Computed values

Q: What does PET-OMat-S (machine-learned potential) give for CGeV2 MAX phase?
A: The minimum optical phonon frequency ω_min at the Γ point (imaginary modes negative) is 113.1 cm-1.

Task: estimate the GGA-PBEsol result for LiLuNiSn in F-43m (biaxially strained by +2% in the (001) plane).
Answer: V/N 16.7 Å³ per atom

Q: What does r²SCAN give for In4PSb3 in R3m (biaxially strained by -4.5% in the (0001) plane)?
A: The D(E) averaged from about 0.2 eV below to about 0.2 eV above EF is 0.033 states/eV per atom, the strain-induced change in total energy is 44.29 meV per atom and the ⟨σ∥⟩ (tension positive) is -5.098 GPa.

Task: estimate the GGA-PBEsol result for AgBaFSe in P4/nmm.
Answer: incompressibility 56 GPa

Q: What does SevenNet-0 (machine-learned potential) give for AlIn4P3Sb2 in Imm2 (under 6 GPa)?
A: The V/N is 26.2 Å³ per atom.

Q: What does r²SCAN give for B2Mn2Rh in Cmmm?
A: The V/N is 10.0 Å³ per atom.

Task: estimate the GGA-PBEsol result for LiCa2AlO4 in I-42m (remark: doubtful).
Answer: hole conductivity effective mass (directional harmonic mean) 6.053 m0

Task: estimate the GGA-PBEsol result for KHTe in P21/m.
Answer: E_form -0.50 eV per atom

Task: estimate the HSE result for AlBaSnZn2 in Fmm2.
Answer: calculated energy gap 0.00 eV

Q: What does HSE give for Ag2Li2SrP2 in R-3m?
A: The calculated Eg (direct) is 1.201 eV.

Q: What does GGA-PBEsol give for CaWO4 in P2/c (remark: without LO-TO splitting)?
A: The ω_max(Γ) is 891 cm-1.
Measurements on CaWO4 (I41/a) find a highest zone-centre phonon of 911 cm⁻¹ (room-temperature Raman scattering).

Q: What does r²SCAN give for GeSi3Sn2 in I-4m2 (biaxially strained by +1% in the (001) plane)?
A: The minimum optical phonon frequency ω_min at the Γ point (imaginary modes negative) is 71.20 cm-1, the isotropic average of the lattice thermal conductivity tensor at 300 K is 51.58 W m⁻¹ K⁻¹, the in-plane (⊥ c) lattice thermal conductivity at 300 K is 57.24 W m⁻¹ K⁻¹ and the lattice thermal conductivity (κxx + κyy + κzz)/3 at 300 K with one isotope per element is 68.23 W m⁻¹ K⁻¹.